First-principles data

La2Zr2Cu2O in I4/mmm, No. 139 was studied in r²SCAN, where its volume equals 21 Å³ per atom.

Cr3N2 in R-3c, No. 167 was studied in r2SCAN+rVV10, where its volume equals 10 Å³ per atom.

DyAl3 in P63/mmc, No. 194 was studied in r²SCAN, where its volume equals 19 Å³ per atom.

Ca4SnSb3 in P3m1, No. 156 was studied in r²SCAN, where its volume equals 33 Å³ per atom.

Within r²SCAN, Hf2NiRu in Fm-3m is found to have a volume of 16 Å³ per atom.

Within r2SCAN+rVV10, In3ClF2 in P4/nmm is found to have a volume of 22 Å³ per atom.

Ca3MgHf3ZrO12 in R3, No. 146 was studied in r²SCAN, where its volume equals 13 Å³ per atom.

Within r²SCAN, Sc3B4O in R-3m, No. 166 is found to have a volume of 10 Å³ per atom.

Within r²SCAN, LaY2BiTa2O12 in P2/c, No. 13 is found to have a volume of 13 Å³ per atom.

Experiment gives TaC (Fm-3m) a volume of 11.04 Å³/atom (diffraction). WC-type TaC was studied in r²SCAN, where its volume equals 12 Å³ per atom.

Within r²SCAN, Hf9CdSn2 in P4/mmm, No. 123 is found to have a volume of 21 Å³ per atom.

TiTaC in Imma, No. 74 was studied in r²SCAN, where its volume equals 13 Å³ per atom.